Compound & Symmetry & Case & measured & Method & Remark & Result \\
\hline
PdCuGa$_{2}$ & Fm$\bar{3}$m & - & - & rSCAN & - & E$_{form}$ -0.30 eV per atom \\
MgZnHg$_{4}$S$_{5}$Se & Cm & - & - & DFT-HSE06 & doubtful: it includes the strain energy of another functional's geometry & ΔH$_{mix}$ relative to MgZn$_{5}$S$_{5}$Se (Cm) and MgHg$_{5}$S$_{5}$Se (Cm) 3.431 meV per atom \\
Al$_{5}$C$_{3}$N & P6$_{3}$mc & - & Al5C3N (alloy, P63/mmc): band gap = 2.2 eV & DFT-r2SCAN & - & calculated band gap 1.15 eV \\
MoGeO$_{2}$ & R$\bar{3}$m & ε_[11$\bar{2}$0] = -2%, uniaxial & - & SevenNet-0 (machine-learned potential) & - & E$_{strained}$ − E$_{unstrained}$ 0.792 meV per atom; uniaxial stress (tension positive) -0.965 GPa \\
Ag$_{2}$Pd$_{3}$Zn & P4/mmm & - & - & DFT-HSE06 & - & E$_{form}$ -0.36 eV per atom \\
AlBN$_{2}$ & Pmn2$_{1}$ & - & - & rev-vdW-DF2 & - & mean atomic volume 8.1 Å³ per atom \\
CaCuAl & P-62m & - & - & PET-MAD-S 1.6 (machine-learned potential) & - & c$_{44}$ 48.04 GPa; Poisson's ratio (Voigt–Reuss–Hill average) 0.243; longitudinal sound velocity v$_{l}$ (polycrystalline) 5.438 km s⁻¹; polycrystalline shear wave velocity 3.168 km s⁻¹; Debye temperature Θ$_{D}$ from the average sound velocity 385.9 K \\
Sr$_{3}$TaVO$_{8}$ & R3m & - & - & HISS & - & mean atomic volume 14.8 Å³ per atom \\